Simulation summary

At the r2SCAN level, MgAl2O4 spinel [Fd-3m] shows a rigidity modulus of 107 GPa and a modulus of elasticity of 272 GPa. Measurements on it find a shear modulus of 107.8 GPa (293 K, resonant sphere technique) and a Young's modulus of 260 GPa (spinel, 298 K). At the PBE level, rubidium cobalt chromium oxide (Rb2CoCrO4) [I-4] shows a mean atomic volume of 16.6 Å3/atom.